| compound | space group | case | method | cell volume per atom [Å³ per atom] | expt. |
|---|---|---|---|---|---|
| PbHgSe2 | Cm, #8 | - | DFT-LDA | 27 | - |
| WC-type niobium mononitride | - | - | rev-vdW-DF2 | 11 | volume 10.44 Å³/atom (diffraction) |
| Zn4S3Se | P3m1 | at 3 GPa | GGA-PBEsol | 19 | - |
| WReS2Se2 | P-6m2, #187 | +0.75% biaxial strain in the (0001) plane | rev-vdW-DF2 | 19 | - |